Task: estimate the PBEsol result for LiPSr [P6$_{3}$/mmc].
Answer: calculated smallest direct gap 1.367 eV

Task: estimate the r²SCAN result for 3C-SiC [F-43m] (+5.4% shear strain between [001] and [110]).
Answer: calculated smallest direct gap 4.630 eV
Measurements on unstrained SiC (cubic, F-43m) find a smallest direct gap of 6.0 eV (300 K).

Task: estimate the PBE result for hexagonal diamond Si [P63/mmc].
Answer: calculated smallest direct gap 1.048 eV
As measured, Si (diamond, Fd-3m) has a smallest direct gap of 3.4 eV (approximate).

Task: estimate the GW (G0W0 from PBE) result for BP [F-43m] (on the lattice of BAs).
Answer: calculated smallest direct gap 4.130 eV
Experiment gives BP (F-43m) a smallest direct gap of 4.25 eV (film, photo- and electroreflectance).

Task: estimate the HSE06 result for calcium magnesium nitride [P$\bar{3}$m1].
Answer: calculated smallest direct gap 3.278 eV
When it is measured, the band gap is 3.2 eV (trigonal P-3m1, powder, 300 K, diffuse reflectance).

Task: estimate the GW (G0W0 from PBE) result for rock salt strontium monoxide [Fm$\bar{3}$m] (at 6 GPa).
Answer: calculated smallest direct gap 4.929 eV
Experiment gives SrO (NaCl type, Fm-3m) at ambient pressure a smallest direct gap of 5.79 eV (single crystal, 2 K, direct gap at X point).

Task: estimate the GW (G0W0 from PBE) result for beryllium telluride [F$\bar{4}$3m] (+1.6% biaxial strain in the (001) plane, other dimensions held).
Answer: calculated smallest direct gap 4.603 eV
Measurements on unstrained BeTe (zinc blende, F-43m) find a smallest direct gap of 4.1 eV (300 K, optical reflection).

Q: What does HSE06@PBE give for Ge$_{2}$Si [I4$_{1}$/amd] (+3% biaxial strain in the (001) plane) (remark: doubtful: a single step from semilocal orbitals may not be sound here)?
A: The calculated smallest direct gap is 0.248 eV.

Q: What does HSE06 give for AlBP$_{2}$ [R3m] (+1% uniaxial strain along [11-20])?
A: The calculated smallest direct gap is 2.253 eV.

Q: What does PBE give for AlB2N2P [I-4m2] (+1.2% biaxial strain in the (001) plane)?
A: The calculated smallest direct gap is 1.271 eV.

Task: estimate the PBE0 result for zinc blende aluminium arsenide [F$\bar{4}$3m] (+1% uniaxial strain along [001], other dimensions held).
Answer: calculated smallest direct gap 3.434 eV
Experimentally, unstrained AlAs (zinc blende, F-43m) has a smallest direct gap of 3.03 eV (300 K).

Q: What does HSE06@PBE give for LiBr [Fm-3m] (on the lattice of LiCl)?
A: The calculated smallest direct gap is 7.317 eV.
Experiment gives unstrained LiBr (NaCl structure, Fm-3m) a band gap of 7.95 eV.

Q: What does GW (G0W0 from PBE) give for GaN$_{2}$Sc [R$\bar{3}$m]?
A: The calculated smallest direct gap is 4.061 eV.

Q: What does PBE give for zinc monoxide [F$\bar{4}$3m] (-3% uniaxial strain along [111])?
A: The calculated smallest direct gap is 0.690 eV.
As measured, unstrained ZnO (zinc blende, F-43m) has a band gap of 3.27 eV.

Task: estimate the HSE06 result for rock salt sodium bromide [Fm$\bar{3}$m] (at 0.5 GPa).
Answer: calculated smallest direct gap 5.373 eV
Experiment gives NaBr (NaCl structure, Fm-3m) at ambient pressure a band gap of 7.5 eV.

Task: estimate the HSE06@PBE result for antifluorite dirubidium sulfide [Fm$\bar{3}$m] (+1.5% uniaxial strain along [001]).
Answer: calculated smallest direct gap 3.257 eV

Task: estimate the PBE result for rock salt magnesium selenide (at 1.5 GPa).
Answer: calculated smallest direct gap 2.761 eV
In experiments on MgSe (zinc blende, F-43m) at ambient pressure, the band gap is 4.05 eV (300 K).

Task: estimate the PBE0@PBE result for B1 burnt lime.
Answer: calculated smallest direct gap 6.774 eV
Experiment gives it a smallest direct gap of 6.88 eV (NaCl structure, 2 K, at X).

Task: estimate the PBEsol result for rock salt barium monosulfide (-0.75% biaxial strain in the (111) plane).
Answer: calculated smallest direct gap 2.067 eV
In the lab, unstrained BaS (NaCl structure, Fm-3m) shows a smallest direct gap of 3.94 eV (2 K, at X).

Q: What does HSE06 give for rock-salt CaSe [Fm-3m] (+3% uniaxial strain along [001])?
A: The calculated smallest direct gap is 3.978 eV.
As measured, unstrained CaSe (Fm-3m) has a smallest direct gap of 4.9 eV.

Task: estimate the mBJ result for CdZnS2 [R3m].
Answer: calculated smallest direct gap 2.937 eV

Task: estimate the HSE06 result for δ-AlHO$_{2}$ [Pmn2$_{1}$].
Answer: calculated smallest direct gap 7.980 eV

Task: estimate the r²SCAN result for GeSi$_{2}$Sn [P$\bar{4}$m2] (-1% biaxial strain in the (001) plane).
Answer: calculated smallest direct gap 0.509 eV

Task: estimate the PBE result for hexagonal La2O2S [P-3m1] (+1.5% biaxial strain in the (0001) plane).
Answer: calculated smallest direct gap 3.351 eV